crystal, space group, system, functional, remark, ω_max(Γ) [1/cm], experiment
rock-salt TiN, Fm3̄m, -, LAK, without LO-TO splitting, 532, -
InAuSb2, P3m1, -, PET-OMat-S (machine-learned potential), without LO-TO splitting, 162, -
B2 W₀.₅Mo₀.₅, Pm3̄m, -0.75% isotropic strain within the (001) plane, EAM (force field), without LO-TO splitting, 202, -
diamond (C), -, -, r2SCAN, without LO-TO splitting, 1323, "highest zone-centre phonon 1332 cm⁻¹ (diamond, single crystal, T2g, Raman)"
nickeline (NiAs), P6₃/mmc, -1% isotropic strain within the (101̄0) plane, PET-OMat-S (machine-learned potential), without LO-TO splitting, 284, -
ordered BaZr₀.₅Ti₀.₅O₃, P4mm, -, PET-OMAD-S (machine-learned potential), without LO-TO splitting, 740, -
Pt-Zn compound PtZn₂, Fm3̄m, -, PET-OMat-S (machine-learned potential), without LO-TO splitting, 158, -
cadmium titanium tin oxide CdTi₂SnO₆, R3, -, SevenNet-0 (machine-learned potential), without LO-TO splitting, 634, -
B1 CdSe, -, +2.4% [111] uniaxial strain, PBE, without LO-TO splitting, 79, "unstrained CdSe (wurtzite, P63mc): zone-centre TO phonon 166 cm⁻¹ (A1 (E parallel to c))"
Pt-Ga compound Pt₂Ga, P6̄2m, -, LDA, without LO-TO splitting, 220, -
3C-SiC, F4̄3m, under 2.5 GPa pressure, PBE, without LO-TO splitting, 787, "SiC (3C (zinc blende), F-43m) at ambient pressure: highest zone-centre phonon 797.5 cm⁻¹ (292 K, FTIR reflectance)"
cesium potassium nickel fluoride CsKNiF₆, F4̄3m, lattice fixed to that of CsRbNiF₆, MACE-MPA-0 (machine-learned potential), without LO-TO splitting, 500, -